When Mn1 P1 Sr1 in #129 (at p = 3 GPa) is calculated with DFT-HSE06 (remark: doubtful: the cell isn't fully relaxed), the magnetic moment is 1.23 μB/atom.
We ran DFT-PBEsol on Sr2Zn3Al in P-6m2 (-1% biaxial strain in the (11-20) plane) (remark: doubtful) and found that its energy relative to the unstrained cell is 1.606 meV/atom.
When Co3 Fe1 Zn4 in #123 (biaxially strained by +3% in the (001) plane) is calculated with SevenNet-0 (machine-learned potential), the volume is 12.2 Å³/atom.
We ran DFT (LDA) on dhcp Al (biaxially strained by +2.25% in the (0001) plane) and found that its volume is 16.3 Å³/atom. Measurements on unstrained Al (Fm-3m) find a volume of 16.41 Å³/atom (diffraction).
When C28H22O2S4 in #14 (at p = 0.5 GPa) is calculated with SCC-DFTB+LJ (tight binding), the electron effective mass is 5.92 m_e.
We ran SevenNet-l3i5 (machine-learned potential) on Ni5 Ta1 in #189 and found that its bulk modulus is 198 GPa.
We ran PET-OMat-S (machine-learned potential) on Cu4LiAl in C2/m (-1% uniaxial strain along [001]) and found that its energy relative to the unstrained cell is 0.353 meV/atom and its uniaxial stress, positive in tension is -0.945 GPa.
When Ca3 In7 Ni2 in #65 is calculated with DFT-PBE, the lattice constant a is 4.703 Å, the lattice constant b is 27.00 Å and the lattice constant c is 4.675 Å.
We ran PBEsol+DMFT on Mg1 Pt4 Ti2 Zn1 in #166 and found that its calculated band gap is 0.00 eV.
When Mg2 O6 Sc1 Ta1 in #146 is calculated with DFT-HSE06, the volume is 11.0 Å³/atom.
When KBaAs in F-43m is calculated with CAM-B3LYP, the bulk modulus is 25 GPa.
We ran DFT-PBEsol on S1 Zn1 in #156 (biaxially strained by -2% in the (10-10) plane) and found that its hole mass (harmonic mean over directions) is 0.384 m_e, its energy relative to the unstrained cell is 7.335 meV/atom and its mean in-plane stress, positive in tension is -2.841 GPa. In the lab, unstrained S1 Zn1 (phase not stated) shows a hole mass of 0.59 m_e.